{"formula": "Ti4TaFe5(110) slab", "sg": "P4/mmm", "case": "4.2 Å film", "xc": "PBEsol+DMFT", "calculated band gap [eV]": 0.0}
{"formula": "PtSeO3", "sg": "P21/m", "xc": "rev-vdW-DF2", "calculated band gap [eV]": 1.4}
{"formula": "Nb2CuAl3(10-10) slab", "sg": "P6_3/mmc", "case": "8.8 Å film", "xc": "DFT (PBEsol)", "calculated band gap [eV]": 0.0}
{"formula": "Sm2Ti2O5S2", "sg": "I4/mmm", "case": "(101) surface, 7.5 Å film", "xc": "DFT (PBEsol)", "calculated band gap [eV]": 0.0, "experiment": "bulk Sm2Ti2O5S2 (I4/mmm): band gap 2.1 eV"}
{"formula": "LaYAgCu", "sg": "P4mm", "xc": "HSE06 hybrid DFT", "calculated band gap [eV]": 0.0}
{"formula": "Sr2Ir", "case": "(110)-oriented film, about 8 Å thick, with Co for the outermost Ir", "xc": "mBEEF", "calculated band gap [eV]": 0.0}
{"formula": "Ba2Mg6Sn3", "sg": "P-62m", "xc": "HSE06 hybrid DFT", "calculated band gap [eV]": 0.0}
{"formula": "MgPd8", "sg": "I4/mmm", "xc": "vdW-DF3-opt1", "calculated band gap [eV]": 0.0}
{"formula": "CrPd2Ag", "sg": "P4/mmm", "xc": "r2SCAN meta-GGA", "calculated band gap [eV]": 0.0}
{"formula": "Pt2CuIn4(11-20) slab", "sg": "R-3m", "case": "8.6 Å film", "xc": "HSE06 hybrid DFT", "calculated band gap [eV]": 0.0}
{"formula": "Ag2BiO3", "sg": "Pc", "xc": "AM05", "calculated band gap [eV]": 0.5, "experiment": "Ag2BiO3 (orthorhombic Pnn2): band gap 1.25 eV (ceramic, spectroscopic ellipsometry)"}
{"formula": "CuAgCdSiTe4", "sg": "C2", "xc": "HSEsol", "calculated band gap [eV]": 1.1}